DFT results

Q: What does DFT-PBEsol give for Ba₂UCuS₆ (No. 225)?
A: The ΔH_f is -1.38 eV/atom.

Q: What does MACE-MPA-0 (machine-learned potential) give for CdSnBi₂ (No. 59) (remark: without LO-TO splitting)?
A: The highest optical phonon frequency at Γ is 94 cm^-1.

Task: estimate the PET-OMat-S (machine-learned potential) result for HfMo₃C₂N₂ (No. 12).
Answer: bulk modulus B 281 GPa

Task: estimate the DFT-PBEsol result for Zr2VN3 (Immm).
Answer: a 3.128 angstrom, unit cell dimension b 4.465 angstrom, unit-cell parameter c 9.337 angstrom, ρ_calc 7.014 g/cc, average nearest-neighbor distance ⟨d_NN⟩ 2.175 angstrom and d_min(Zr–first shell) 2.191 angstrom

Task: estimate the PET-OMat-S (machine-learned potential) result for CoSi₂ (No. 191).
Answer: ΔH_f 0.31 eV/atom
When CoSi2 (Fm-3m) is measured, the formation enthalpy is -0.356 eV/atom (298 K).

Task: estimate the DFT-PBEsol result for Cs4Mg2Cd2Sb3As (Fmm2) (at 1 GPa).
Answer: theoretical lowest direct bandgap 0.363 eV

Q: What does HISS give for RuCu₂Al₃ (No. 164)?
A: The density of states N(E) averaged over approximately E_F ± 0.2 eV is 0.238 states/eV per atom.

Q: What does PET-OMat-S (machine-learned potential) give for Sn₄HgSe₅ (No. 87) (remark: without LO-TO splitting)?
A: The highest optical phonon frequency at Γ is 118 cm^-1.

Task: estimate the PET-OMat-S (machine-learned potential) result for Ta2NbMo3 (I4/mmm) (I4/mmm order with 67% unlike pairs).
Answer: ΔH_f -0.15 eV/atom

Q: What does DFT-PBEsol give for stannite Cu₂ZnSnS₄?
A: The cell volume per atom is 19.4 Å³/atom.
In the lab, Cu2ZnSnS4 (I-4) shows a volume of 20.02 Å³/atom (293 K, diffraction).

Task: estimate the DFT (r2SCAN) result for Fe4AlSi3 (P4/mmm) (-0.8% biaxial strain in the (100) plane).
Answer: reflectivity at 589 nm 45.65 %, real part of the complex refractive index at 589 nm 4.008, extinction coefficient at 589 nm 2.101, real part of the complex refractive index at 193 nm 3.095 and extinction coefficient at 193 nm 1.743

Task: estimate the DFT-PBEsol result for KLaHf2O6 (Amm2).
Answer: a 8.221 angstrom, unit cell dimension b 5.746 angstrom, unit-cell parameter c 5.772 angstrom, ρ_calc 7.686 g/cc, average nearest-neighbor distance ⟨d_NN⟩ 2.177 angstrom and d_min(K–first shell) 2.856 angstrom

Task: estimate the DFT-PBEsol result for Cs₂PbHgCl₆ (No. 225) (uniaxial strain ∥ [111]: -1.2%).
Answer: cell volume per atom 32.0 Å³/atom

Task: estimate the r2SCAN+SOC result for SrPt₂AlGe (No. 129).
Answer: ΔH_f -0.94 eV/atom

Task: estimate the r2SCAN+D3(BJ) result for C10H8Br2Cl2N2Pt (P-1) (remark: without LO-TO splitting).
Answer: highest optical phonon frequency at Γ 3217 cm^-1

Task: estimate the DFT-PBEsol result for Ca₄Au₂Se (No. 11).
Answer: ΔH_f -0.77 eV/atom

Task: estimate the DFT (r2SCAN) result for V₇Ru (No. 139) (uniaxial strain ∥ [001]: -3%).
Answer: a 4.250 angstrom, unit-cell parameter c 11.54 angstrom, ρ_calc 7.292 g/cc, average nearest-neighbor distance ⟨d_NN⟩ 2.542 angstrom, d_min(V–first shell) 2.533 angstrom and longest center-to-vertex distance in the V coordination polyhedron 3.007 angstrom

Q: What does DFT (r2SCAN) give for In₂Ga₂PAsSb₂ (No. 38)?
A: The ΔH_f is -0.27 eV/atom.

Q: What does DFT-PBEsol give for LiHTe (No. 26) (+0.75% biaxial strain parallel to (100))?
A: The theoretical electronic band gap is 1.88 eV.

Task: estimate the PET-OMat-S (machine-learned potential) result for CuGa₄MnSe₈ (No. 160).
Answer: bulk modulus B 62 GPa

Q: What does DFT (LDA) give for Sn2Te3 (R-3m) (+3.6% biaxial strain in the (0001) plane, other dimensions held)?
A: The theoretical electronic band gap is 0.00 eV.

Q: What does DFT (r2SCAN) give for MgTi₃Fe₈ (No. 160) (remark: doubtful)?
A: The density of states N(E) averaged over approximately E_F ± 0.4 eV is 0.557 states/eV per atom, the spin polarization near the Fermi level is -18.56 % and the max. atomic spin moment m_s is 2.497 μ_B.

Task: estimate the DFT-PBEsol result for LiScZrCoCu₂Al₃ (No. 6).
Answer: ΔH_f -0.33 eV/atom

Task: estimate the DFT-PBEsol result for MgCdS₂ (No. 31).
Answer: total-energy difference E − E(ordered Pmc21) 0.712 meV atom⁻¹